1. Al4P2AsSb in #111, -1.2% [110] uniaxial strain: revPBE computed Eg^dir 0.545 eV
2. Cd2OSe in #166: DFT (PBEsol) density of states within about 0.2 eV of the Fermi energy 0.165 states/eV per atom, average band velocity magnitude at EF 3.480 10⁵ m/s
3. SrSnO3 (strontium stannate) in #221, at 20 GPa: DFT (PBE) cell volume per atom 12 Å^3/atom [experiment: SrSnO3 (Pnma) at ambient pressure: volume 13.13 Å³/atom (diffraction)]
4. L11 CoPt, ferromagnetic (0001) planes stacked antiferromagnetically: DFT (PBE) density of states within about 0.4 eV of the Fermi energy 1.435 states/eV per atom, maximum local spin moment 1.787 μB [experiment: CoPt (P4/mmm): ordered moment 1.7 μB (powder, for Co, neutron diffraction)]